Calculated properties

crystal, space group, system, method, remark, result, lab value
Ta2NbVSe16, I422, -, AM05, doubtful: it includes the strain energy of another functional's geometry, "energy of mixing ΔE_mix (reference states: TaNbSe₈ and TaVSe₈, both in space group P422) 0.171 meV atom⁻¹", -
stannite-type copper cobalt tin sulfide, -, "Sb dopant on a Co site (Sb_{Co}), 1 in 4", PBEsol, "doubtful: the moment doesn't fit the electron count, so bands are partly filled on this k-mesh", net spin magnetisation per cell 2.849 Bohr magnetons; largest atomic spin magnetic moment 1.803 Bohr magnetons, -
In₆TeSSe₄, Cm, "two-dimensional (2D) nanosheet, 1 layer", PBEsol+D3(BJ), doubtful, valence band maximum below the vacuum level 5.33 eV, -
TaNbC, P3m1, "(112̄0)-oriented surface, 7.8 Å film", PBEsol, -, avg. NN distance rNN 2.112 Å; slab thickness between the outermost nuclei 6.067 Å; minimum atomic pair distance r_min 2.082 Å, -
lithium metal (Li), Im3̄m, "(110)-oriented surface, 4.9 Å film", PBEsol, -, avg. NN distance rNN 2.842 Å; slab thickness between the outermost nuclei 2.264 Å; minimum atomic pair distance r_min 2.842 Å, -
monoclinic zirconium dioxide, -, -, HSE06@PBE, -, calculated band gap 5.60 eV, band gap 5.5 eV
ordered MoS₀.₅SeTe₀.₅, P3m1, "Br dopant on a S site (Br_{S}), 1 in 4", HSE06, doubtful, net spin magnetisation per cell 1 Bohr magnetons, -
ordered CdS₀.₅Se₀.₅, R3̄m, "neutral native Cd interstitial (Cdᵢ), 28-atom cell, from the pure elements", PBE, -, ΔEf 1.33 eV, -